formula; space group; case; functional; remark; result; measured
Y3Co; Pnma; -; DFT (PBE); -; "theoretical density 5.21 g/cm3; E_hull (compound itself excluded from the hull) -8 meV atom⁻¹; E_coh per atom 4.54 eV per atom; Fermi-level density of states 1.25 per eV per atom"; -
CdCsI₃; F222; -; HSE06 hybrid DFT; -; "calculated smallest direct gap 3.57 eV; theoretical density 3.94 g/cm3; E_hull (compound itself excluded from the hull) 44 meV atom⁻¹"; -
RbSc(SO4)2; P-3; -; r2SCAN meta-GGA; -; atomic volume 15.2 A^3/atom; -
Ir₂PrO₆; P3̄1m; -; DFT (PBE); -; enthalpy of formation -1.44 eV per atom; -
CuSiO3; Pmma; -; r2SCAN meta-GGA; -; "highest magnetic moment on any atom 0.71 Bohr magnetons; magnetisation μ0M 0.00 T; energy change from FM to the most stable non-FM ordering -3 meV per magnetic atom"; -
NiFe2O4; Imma; -; r2SCAN meta-GGA; -; calculated smallest direct gap 1.05 eV; -
PtTbSi; P6₃/mmc; -; DFT (PBE); -; "theoretical density 10.43 g/cm3; E_hull (compound itself excluded from the hull) 42 meV atom⁻¹; Fermi-level density of states 0.85 per eV per atom"; -
layered NbLiO₂; -; -; DFT (PBE); -; "shear modulus μ 98 GPa; modulus of elasticity 242 GPa"; -
Pt₃Fe₇Mn₂Si₈; P4/mmm; -; DFT (PBE); -; "highest magnetic moment on any atom 3.66 Bohr magnetons; magnetisation μ0M 0.00 T; absolute spin polarisation at the Fermi level 0.0 %; energy change from FM to the most stable non-FM ordering -280 meV per magnetic atom"; -
SnLa₂Br₂; R3̄m; -; r2SCAN+rVV10; -; magnetic moment per atom 0.00 Bohr magnetons per atom; -
YZrAl3C4; P63mc; -; r2SCAN meta-GGA; -; enthalpy of formation -0.51 eV per atom; -
Li3CrF6; R3; -; r2SCAN+U; the magnetic order is undecided; magnetic moment per atom 0.30 Bohr magnetons per atom; -
CuNi₂LiB₂; P2₁; -; r2SCAN meta-GGA; -; magnetic moment per atom 0.00 Bohr magnetons per atom; -
quartz-type BPO4; P3221; -; DFT (PBE); -; atomic volume 10.0 A^3/atom; volume = 9.48 Å³/atom (diffraction)
Li4AlVN4; P2/m; no spin; HSE06 hybrid DFT; -; atomic volume 8.2 A^3/atom; -
LiV3O4; I4/mmm; -; HSE06 hybrid DFT; -; calculated energy gap 0.95 eV; -